Calculated properties

With DSH, we obtain for MgO (space group Fm-3m) (+4.5% shear strain between [001] and [110]) a theoretical bandgap energy of 8.28 eV. Experiment gives unstrained MgO (Fm-3m) a band gap of 7.83 eV.

Calculations on Al2B3N5 (space group Imm2) (at 9 GPa) with r2SCAN yield a theoretical bandgap energy of 3.71 eV.

With r2SCAN, we obtain for tetragonal zircon BiVO4 a theoretical bandgap energy of 2.84 eV.

Calculations on CdPbSeTe (space group P3m1) (at a pressure of 3 GPa) with HSE06+D3(BJ) yield a theoretical bandgap energy of 0.35 eV.

Calculations on Ba2NI (space group P63/mmc) (at a pressure of 0.5 GPa) with HSE06 yield a theoretical bandgap energy of 2.08 eV.

Calculations on BaBeSnO4 (space group Cm) with DD-PBE0 yield a theoretical bandgap energy of 5.58 eV.

Calculations on MgHfBi intermetallic (space group P4/nmm) with HSE06 yield a theoretical bandgap energy of 0.00 eV.

Calculations on lanthanum gold selenide (LaAuSe2) (space group Pnnm) (same cell size and shape as LaAuS2) with PBEsol yield a theoretical bandgap energy of 0.98 eV.

With HSE06, we obtain for NbNi2Al3 intermetallic (space group P4/mmm) a theoretical bandgap energy of 0.00 eV.

Calculations on Sc3Au2Zn3 intermetallic (space group P-62m) with HSE06 yield a theoretical bandgap energy of 0.00 eV.

With HSE06, we obtain for GePtO4 (space group I41md) a theoretical bandgap energy of 2.83 eV.

With HSE12, we obtain for CsRbK2Cd4As4 (space group C2/m) a theoretical bandgap energy of 0.65 eV.

With HSE06, we obtain for B3 MgSe (biaxially strained by -2.4% in the (111) plane) a theoretical bandgap energy of 3.66 eV. Experimentally, unstrained MgSe (zinc blende, F-43m) has a band gap of 4.05 eV (300 K).

With HSE06+D3, we obtain for hafnium zirconium sulfide (HfZrS4) (space group P2/m) (uniaxial strain ∥ [010]: -3%, transverse dimensions constant) a theoretical bandgap energy of 1.46 eV.

With GW (G0W0@r2SCAN), we obtain for barium platinum oxide (BaPtO3) (space group P63mc) a theoretical bandgap energy of 3.84 eV.

With HSE06@PBE, we obtain for MgGeN2 (space group R-3m) (uniaxial strain ∥ [11-20]: +1%, transverse dimensions constant) a theoretical bandgap energy of 3.50 eV. Measurements on MgGeN2 (Pna21) find a band gap of 4.28 eV (film, optical transmittance).

With PBEsol+SOC, we obtain for CrAu2 (space group P63/mmc) (remark: not the ground state) a theoretical bandgap energy of 0.00 eV.

With HISS, we obtain for Pd2CuSn4 intermetallic (space group R-3m) (at a pressure of 1 GPa) a theoretical bandgap energy of 0.00 eV.

Calculations on PbZn3Se2STe (space group Cm) with HSE06 yield a theoretical bandgap energy of 1.85 eV.

With HSE06, we obtain for Sr2SeTe (space group R3m) a theoretical bandgap energy of 3.23 eV.

With HSEsol, we obtain for Pb5Si2C (space group Cmm2) a theoretical bandgap energy of 0.00 eV.

With SCAN, we obtain for Sr3SSe2 (space group Immm) a theoretical bandgap energy of 2.69 eV.

With HISS+SOC, we obtain for strontium tin telluride (SrSn5Te6) (space group C2/m) a theoretical bandgap energy of 0.61 eV.

Calculations on CoV intermetallic (space group Pm-3m) with HSE06 yield a theoretical bandgap energy of 0.00 eV.

Calculations on Ca3MgSc2Ag6 intermetallic (space group I4mm) with PBEsol yield a theoretical bandgap energy of 0.00 eV.

Calculations on WGe (space group P4/nmm) with HSE06 yield a theoretical bandgap energy of 0.00 eV.

Calculations on FrCs4HBr4 (space group I4/m) (+3% uniaxial strain along [100], other dimensions held) with r2SCAN yield a theoretical bandgap energy of 3.23 eV.

With HISS, we obtain for Ti4Ru3Al intermetallic (space group P4/mmm) a theoretical bandgap energy of 0.00 eV.

Calculations on Fr2NbSeCl5 (space group I4mm) (+1.5% uniaxial deformation along [001]) with TASK yield a theoretical bandgap energy of 2.40 eV.

Calculations on epsilon-InSe with r2SCANh yield a theoretical bandgap energy of 1.29 eV. Experimentally, it has a band gap of 1.31 eV (4 K, near-band-edge photoluminescence peak).

With vdW-DF-cx, we obtain for Ca3CoC4 (space group C2/m) a theoretical bandgap energy of 0.00 eV.

Calculations on SnSi2 (space group I41/amd) with PBEsol0 yield a theoretical bandgap energy of 1.20 eV.